zinc(II) oxide (space group P4/nmm, tetragonal) was studied in r²SCAN+rVV10, where its computed bandgap equals 0.0 eV. When ZnO (wurtzite, P63mc) is measured, the band gap is 3.37 eV.

A sheet of GaTe was studied in HSE06@PBE, where its computed bandgap equals 2.1 eV.

cubic Laves phase YNi2 was studied in DFT-PBE, where its computed bandgap equals 0.0 eV.

Zr2NiPtGe2 (space group P-4m2, tetragonal) (3 + 3 superlattice) was studied in DFT (LDA), where its computed bandgap equals 0.5 eV.

LaYNi2C4 (space group Pmm2, orthorhombic) (1 + 1 superlattice) was studied in DFT (LDA), where its computed bandgap equals 0.0 eV.

Within LDA (VWN), a sheet of YInCl2 (two layers, parallel, Cl over Cl) is found to have a computed bandgap of 0.0 eV.

Within DFT (LDA), a sheet of SnSb2Te4 (two layers, parallel, Te over Te) is found to have a computed bandgap of 0.5 eV.

CsSnP (space group P63mc, hexagonal) was studied in DFT-HSE06, where its computed bandgap equals 1.0 eV.

Within GW (G0W0 from PBE), rocksalt magnesium selenide (space group Fm-3m, cubic) is found to have a computed bandgap of 2.8 eV. Experiment gives MgSe (zinc blende, F-43m) a band gap of 4.05 eV (300 K).

B2 CuPd (space group Pm-3m, cubic) (1 + 1 superlattice) was studied in DFT (LDA), where its computed bandgap equals 0.0 eV. When CuPd (Pm-3m) is measured, the band gap is 0 eV (metallic, no gap).

A freestanding sheet of WSSe was studied in DFT-HSE06, where its computed bandgap equals 2.4 eV.

NaLiTi4O6 (space group P-3m1, trigonal) (1 + 1 superlattice) was studied in DFT-PBE, where its computed bandgap equals 0.0 eV.